Computed values

We ran DFT (LDA) on SnInY4C2 (space group P-6m2, no. 187) and found that its mean density of states in a window of roughly ±0.4 eV centred on EF is 0.585 states/eV per atom. We ran DFT-PBEsol on the CoTiGe(10-10) surface (space group P63mc, no. 186) (3.4 Å thick film) and found that its net spin moment is 0.38 μB per atom. When the AuPt2Sr4(0001) surface (space group R-3m, no. 166) (8.5 Å thick film) is calculated with DFT-PBEsol, the mean density of states in a window of roughly ±0.2 eV centred on EF is 0.468 states/eV per atom. When the Ag2K2GeSe4(001) surface (space group Fddd, no. 70) (10.7 Å thick film) is calculated with MS0 (remark: doubtful: it includes the strain energy of another functional's geometry), the surface energy per unit area is 0.18 J m⁻². We ran DFT-PBEsol on Na_In in fluorite-type In2Pt (substituted fraction x = 1/16) and found that its mean density of states in a window of roughly ±0.4 eV centred on EF is 0.380 states/eV per atom. When a two-dimensional crystal of AlSiTe (space group R-3m, no. 166) (2-layer) is calculated with rVV10, the conduction-band effective mass is 0.44 m_e. When a (100) slab of Al3Ag4 (roughly 11 Å in thickness, a {211} face of the cubic parent, outermost silver substituted with copper) is calculated with HSE12s, the mean density of states in a window of roughly ±0.2 eV centred on EF is 0.329 states/eV per atom. We ran DFT (r2SCAN) on a neutral Se vacancy (next to 2 Ga) in In4Ga3AlSe8 (space group P-42m) (32-atom cell) and found that its average outward relaxation of the first-neighbor shell around the defect is -0.249 Å and its greatest distance moved by any host atom is 0.307 Å. When Pt3FeV2Ti6N3 (space group C2/m, no. 12) is calculated with PBEsol+DMFT, the largest lasting magnetic moment of any d shell in the paramagnetic regime is 0.997 μ_B, the largest instantaneous d-shell magnetic moment is 2.064 μ_B and the mass enhancement m*/m is 1.728. When RuV3Te6 (space group R-3, no. 148) is calculated with DFT (r2SCAN) (remark: not the ground state), the ΔEf is -0.43 eV/atom. When HgCd2S2Se (space group Cmc21, no. 36) is calculated with DFT (r2SCAN), the conduction-band effective mass is 0.09 m_e. We ran DFT-PBEsol on the (100) surface of Co2PdNi (space group I-4m2) (7.3 Å film) and found that its mean density of states in a window of roughly ±0.2 eV centred on EF is 1.222 states/eV per atom, its electron spin polarization in an energy window around EF is -73.23 % and its maximum atom-resolved spin moment is 1.979 μ_B. When Vac_Zr^{×} (next to 5 Ni, 7 V and 4 Zr) in NiVZr (space group Amm2, no. 38) (pure-element reservoirs, 36-atom supercell) is calculated with DFT-PBEsol, the defect formation enthalpy ΔHf is 3.30 eV. When the Ba3Si2As4(001) surface (space group C2/c, no. 15) (6.5 Å thick film) is calculated with hybrid DFT (HSE06), the IP is 3.97 eV. When In substituting for Zr (12-fold site) in Zr5Te4 (space group I4/m) (1 in 15) is calculated with DFT (LDA), the mean density of states in a window of roughly ±0.4 eV centred on EF is 0.592 states/eV per atom. We ran WC on HfMoSi4 (space group P4/mmm) and found that its mean density of states in a window of roughly ±0.2 eV centred on EF is 0.275 states/eV per atom. When Hf_Sn in chalcopyrite SnZnAs2 (space group I-42d, no. 122) (substituted fraction x = 1/8) is calculated with DFT (LDA) (remark: doubtful: it includes the strain energy of another functional's geometry), the substitutional energy is -0.18 eV. When N_i^{×} in Ti4C3O (space group R-3m, no. 166) (pure-element reservoirs, 32-atom supercell) is calculated with DFT-PBEsol, the defect formation enthalpy ΔHf is 1.60 eV. We ran r2SCAN+rVV10 on Ni_Zn^{×} (14-fold site) in Zn5NiPd (space group P4/mmm, no. 123) (28-atom supercell) and found that its mean density of states in a window of roughly ±0.4 eV centred on EF is 0.358 states/eV per atom. When S substituting for Sb (site 1 of 2) in In5AlP4Sb2 (space group P3m1) (1 in 6) is calculated with DFT-PBEsol (remark: doubtful), the substitutional energy is -0.74 eV. We ran PBEsol+DMFT on Al8Rh3Ir3 (space group Pm, no. 6) and found that its largest lasting magnetic moment of any d shell in the paramagnetic regime is 0.059 μ_B, its largest instantaneous d-shell magnetic moment is 1.093 μ_B and its mass enhancement m*/m is 1.024. We ran DFT (LDA) on V_Rh^{×} in SnRhZr6 (space group Pm-3, no. 200) (32-atom supercell) and found that its mean density of states in a window of roughly ±0.4 eV centred on EF is 1.130 states/eV per atom. When the Ca2H3Br(11-20) surface (space group P-3m1, no. 164) (11.6 Å thick film) is calculated with DFT-PBEsol, the computed smallest direct gap is 1.949 eV. When a neutral Cu vacancy (9-fold site) in Au2Cu2Sn (space group I4mm) (25-atom cell) is calculated with DFT-PBEsol, the mean density of states in a window of roughly ±0.4 eV centred on EF is 0.310 states/eV per atom. We ran SCAN+rVV10 on the (010) surface of In2GaP2As (space group Cm) (4.1 Å film) (remark: doubtful: it includes the strain energy of another functional's geometry) and found that its surface energy per unit area is 0.63 J m⁻². We ran hybrid DFT (HSE06) on the m-HfO2(110) surface (7.2 Å thick film) and found that its computed smallest direct gap is 5.405 eV. Experiment gives bulk HfO2 (monoclinic, P21/c) a smallest direct gap of 5.61 eV (powder, 300 K, diffuse reflectance). We ran DFT (r2SCAN) on the AlTiZrSc(100) surface (space group P4/nmm, no. 129) (8.3 Å thick film) and found that its computed band gap Eg is 0.00 eV. We ran DFT (r2SCAN) on Ag substituting for Rh in TaRhSi (space group Pnma) (12.5% Ag) and found that its mean density of states in a window of roughly ±0.4 eV centred on EF is 0.358 states/eV per atom. We ran hybrid DFT (HSE06) on the (010) surface of La2STe2 (space group Cmc21) (8.8 Å film) and found that its IP is 4.44 eV. We ran r2SCAN-L on AlPdCoSc (space group F-43m, no. 216) and found that its mean density of states in a window of roughly ±0.4 eV centred on EF is 0.370 states/eV per atom, its electron spin polarization in an energy window around EF is 39.20 % and its maximum atom-resolved spin moment is 1.176 μ_B. When the Ag4SiSe4(010) surface (space group Cm, no. 8) (17.6 Å thick film) is calculated with r2SCAN+D3(BJ), the CBM depth below vacuum is 5.29 eV. We ran DFT-PBEsol on the PdRhFe(100) surface (space group P4/nmm, no. 129) (4.0 Å thick film) and found that its ⟨dNN⟩ is 2.462 Å, its height difference between the highest and lowest nuclei in the film is 2.706 Å and its separation of the closest pair of atoms is 2.266 Å.